First-principles data

Ba2Si (dibarium silicide) (Fm-3m) was studied in DFT-PBE, where its volume equals 42.8 Å³ per atom.
Within SevenNet-l3i5 (machine-learned potential), HgMgS2 (P3m1) (-2% uniaxial strain along [0001]) is found to have a volume of 24.9 Å³ per atom.
Within DFT-PBE, Sr2InTaO6 (C2/m) is found to have a volume of 13.8 Å³ per atom. Experiment gives it a volume of 13.61 Å³/atom (diffraction).
BaPb3Al2Nb2O12 (I4mm) was studied in DFT (r2SCAN), where its volume equals 12.4 Å³ per atom.